We ran PBE on rhombohedral Al4C3 in R-3m (at 15 GPa) and found that its calculated smallest direct gap is 2.008 eV. We ran PBE on MgCdSe<sub>2</sub> in R-3m and found that its calculated smallest direct gap is 0.829 eV. When β-Li<sub>3</sub>Sb (+1.8% [001]/[110] shear strain) is calculated with GLLB-SC, the calculated smallest direct gap is 3.257 eV. Experiment gives Li3Sb (Fm-3m) a smallest direct gap of 3.1 eV (film, optical). When cubic CdF<sub>2</sub> (uniaxial [001] strain of -3%, laterally clamped) is calculated with HSE06@PBE, the calculated smallest direct gap is 5.672 eV. As measured, unstrained CdF2 (Fm-3m) has a smallest direct gap of 8.4 eV.